{"formula": "ordered InTe0.5Se0.5", "case": "ultrathin sheet, -2% biaxial strain in its plane", "xc": "DFT-PBE", "remark": "doubtful", "electron affinity χ [eV]": 4.12}
{"formula": "tetragonal ZnPb3O4", "sg": "No. 99", "xc": "PBE+D3", "calculated minimum direct energy gap [eV]": 1.818}
{"formula": "rhodochrosite (MnCO3)", "sg": "No. 167", "case": "+3% shear strain between [0001] and [11-20]", "xc": "SevenNet-0 (machine-learned potential)", "remark": "not the ground state", "ΔE vs. the undeformed cell [meV/atom]": 0.908, "τ_shear [GPa]": 0.902}
{"formula": "trigonal ordered Cd0.25Zn0.75S", "sg": "No. 156", "xc": "DFT-PBEsol", "calculated minimum direct energy gap [eV]": 1.401, "expt.": "Cd0.25Zn0.75S (alloy, P63mc): band gap 3.2 eV (film, optical absorption)"}
{"formula": "Cd4TeSeS2", "sg": "Cm", "xc": "DFT-PBEsol", "formation energy [eV per atom]": -0.52}
{"formula": "HgZnSSe", "sg": "P4/mmm", "xc": "DFT-PBEsol", "formation energy [eV per atom]": -0.24}
{"formula": "orthorhombic Mn2Fe3Co3", "sg": "No. 25", "xc": "MACE-MPA-0 (machine-learned potential)", "remark": "without LO-TO splitting", "maximum zone-center phonon frequency (no LO-TO splitting) [cm⁻¹]": 215}
{"formula": "VMoO5", "sg": "P4/n", "case": "+2.4% biaxial strain in the (001) plane", "xc": "DFT-r2SCAN", "largest local magnetic moment (spin contribution) [μB]": 0.947, "expt.": "unstrained VMoO5 (P4/n): ordered moment 0.41 μB (for V, 2 K, neutron powder diffraction)"}
{"formula": "CuCo2InO4", "sg": "C2/m", "xc": "PET-OMat-S (machine-learned potential)", "remark": "without LO-TO splitting", "maximum zone-center phonon frequency (no LO-TO splitting) [cm⁻¹]": 639}
{"formula": "tetragonal La2AgGaSb4", "sg": "No. 115", "xc": "PET-OMAD-S (machine-learned potential)", "remark": "doubtful: it relaxed to a cell whose proportions differ from the given one's by over 8%; without LO-TO splitting", "maximum zone-center phonon frequency (no LO-TO splitting) [cm⁻¹]": 148}
{"formula": "orthorhombic Al4PAs2Sb", "sg": "No. 25", "case": "+0.8% uniaxial strain along [100]", "xc": "HSE06@PBE", "calculated band gap Eg [eV]": 1.35}
{"formula": "θ-Ni2Si", "xc": "rev-vdW-DF2", "near-Fermi-level density of states (DOS, window half-width ≈ 0.2 eV) [states/eV per atom]": 0.573}